Simulation summary

Compound  Space group  System  Functional  Result  experiment
Au5 Ru4  I4/mmm  -  GAM  density of states within about 0.2 eV of the Fermi level 1.178 states/eV per atom  -
silver(II) fluoride (AgF2)  Cmce  (010)-plane biaxial strain: +0.5%  LDA  volume 12.9 Å³/atom  unstrained AgF2 (Pbca): volume 13.80 Å³/atom (diffraction)
Hg1 K1 P1 S4  I-4  -  BEEF-vdW  volume 31.7 Å³/atom  -
Ag1 F6 Ge1 Tl1  F-43m  at the lattice parameters of NaTlGeF6  PBEsol  mean electron effective mass 0.83 m_e  -
Br1 Ca2 H3  P-3m1  -0.8% strain applied along the [0001] axis  HSE06  volume 15.1 Å³/atom  -
Ca2 O4 Zr1  I4/mmm  -  PBEsol  formation energy -3.15 eV/atom  -
Al6 Ti5  Cmmm  -  MACE-MPA-0 (machine-learned potential)  shear modulus (Hill average) 65.09 GPa; Young's modulus (Hill average) 167.0 GPa; Poisson's ratio (Hill average) 0.283; longitudinal speed of sound in a polycrystal 7.552 km/s; transverse speed of sound in a polycrystal 4.157 km/s; elastic Debye temperature 546.5 K  -
F2 O1 Pu2 S1  P-4m2  -  rev-vdW-DF2+U+SOC  net magnetic moment 1.54 μB/atom  -